Calculated properties

At the DFT-LDA level, KScO₂ (space group R3̄m, No. 166) (+3% strain applied along the [11̄00] axis) shows an atomic volume of 13.2 Å3/atom.
At the GGA-PBEsol level, CuZr (space group Cmcm, No. 63) (+3% strain applied along the [001] axis) shows an atomic volume of 17.1 Å3/atom.
At the MACE-MPA-0 (machine-learned potential) level, In₂GaAlN₄ (space group Pm, No. 6) shows an atomic volume of 13.4 Å3/atom.
According to PBE+U, CdNi₂P₂O₈ (space group Fddd, No. 70) has an atomic volume of 12.1 Å3/atom.
According to PBE+D3(BJ), ilmenite-type ZnSiO₃ (space group R3̄, No. 148) has an atomic volume of 9.2 Å3/atom. Experiment gives ZnSiO3 (C2/c) a volume of 11.05 Å³/atom (diffraction).
According to PET-MAD-S 1.6+D3(BJ) (machine-learned potential), In₃SbS₂Se₄ (space group Cm, No. 8) (+1.5% strain applied along the [100] axis) has an atomic volume of 25.5 Å3/atom.
According to PET-OMat-S (machine-learned potential), SrZrN2 (space group R-3m) has an atomic volume of 14.7 Å3/atom.
According to GGA-PBEsol, Sn₃Si₅ (space group P4̄3m, No. 215) (external pressure of 2 GPa) has an atomic volume of 24.3 Å3/atom.
According to SevenNet-0 (machine-learned potential), Pb2ZrSnO6 (space group I4/m) has an atomic volume of 14.3 Å3/atom.
According to GGA-PBEsol, Pt₃In₅Al (space group P3m1, No. 156) (-1% strain applied along the [0001] axis) has an atomic volume of 20.8 Å3/atom.
According to GGA-PBEsol, RbMn2AsSe (space group I-4m2) (remark: not the ground state) has an atomic volume of 27.0 Å3/atom.
According to rev-vdW-DF2, Pb₃SnI₈ (space group P3m1, No. 156) has an atomic volume of 42.0 Å3/atom.
According to GGA-PBEsol, AgAl (space group P6̄m2, No. 187) has an atomic volume of 16.2 Å3/atom. When AgAl (R-3m) is measured, the volume is 17.18 Å³/atom (diffraction).
According to r²SCAN, marcasite FeS2 (space group Pnnm) (-1.5% biaxial strain in the (001) plane) has an atomic volume of 13.2 Å3/atom. When unstrained FeS2 (Pnnm) is measured, the volume is 13.61 Å³/atom (diffraction).
According to PET-OMat-S (machine-learned potential), Mo5Ge3 (space group I4/mcm) has an atomic volume of 15.3 Å3/atom.
At the GGA-PBE level, Sr₂InNbN₄ (space group C2/m, No. 12) shows an atomic volume of 14.5 Å3/atom.
At the PBEsol+D3(BJ) level, gamma-P₃N₅ (space group Imm2, No. 44) (under biaxial strain of +2.4% in the (001) plane) shows an atomic volume of 9.4 Å3/atom. In experiments on unstrained P3N5 (Imm2), the volume is 9.25 Å³/atom (diffraction).
At the r²SCAN level, Na₄Br₃Cl (space group Pm3̄m, No. 221) (under biaxial strain of +2% in the (001) plane) shows an atomic volume of 25.9 Å3/atom.
At the GGA-PBE level, ZnO (space group F4̄3m, No. 216) shows an atomic volume of 12.4 Å3/atom. Experiment gives ZnO (P63mc) a volume of 11.80 Å³/atom (diffraction).
At the MACE-MPA-0 (machine-learned potential) level, LuAlN₂ (space group P4/mmm, No. 123) shows an atomic volume of 11.3 Å3/atom.
At the revPBE level, In₃PSb₂ (space group Imm2, No. 44) (+0.75% strain applied along the [100] axis) shows an atomic volume of 33.4 Å3/atom.
According to PET-OMat-S (machine-learned potential), V₂HfSi (space group Fm3̄m, No. 225) has an atomic volume of 14.8 Å3/atom.
According to GGA-PBEsol, SnSi2Ge3 (space group Imm2) (+1% uniaxial strain along [001]) has an atomic volume of 23.6 Å3/atom.
At the r²SCAN level, Tl₂CO₃ (space group C2/m, No. 12) shows an atomic volume of 17.3 Å3/atom.
According to PBE+D3(BJ), NbW₃S₃Se₅ (space group Pm, No. 6) has an atomic volume of 19.2 Å3/atom.
According to r2SCAN+rVV10, SbBAs2 (space group P-3m1) has an atomic volume of 19.7 Å3/atom.
At the GGA-PBE level, Hf₂CSi (space group Pmm2, No. 25) shows an atomic volume of 16.4 Å3/atom.
At the r²SCAN level, In₂AlSb₃ (space group Imm2, No. 44) shows an atomic volume of 33.1 Å3/atom.
At the GGA-PBE level, high-temperature clinoenstatite (MgSiO3) (space group C2/c) (-1% uniaxial strain along [001]) shows an atomic volume of 11.2 Å3/atom. In the lab, unstrained MgSiO3 (Pbca) shows a volume of 10.43 Å³/atom (diffraction).
According to GGA-PBEsol, Al3GaBi4 (space group P-43m) has an atomic volume of 32.0 Å3/atom.
According to GGA-PBE, K2SnTe3 (space group Cmce) (-2.25% biaxial strain in the (010) plane) has an atomic volume of 36.6 Å3/atom. In experiments on unstrained K2SnTe3 (Cmce), the volume is 36.01 Å³/atom (170 K, diffraction).
According to GGA-PBE, Nb₃Sn (space group Pm3̄m, No. 221) has an atomic volume of 18.9 Å3/atom. Measurements on Nb3Sn (Pm-3n) find a volume of 18.49 Å³/atom (diffraction).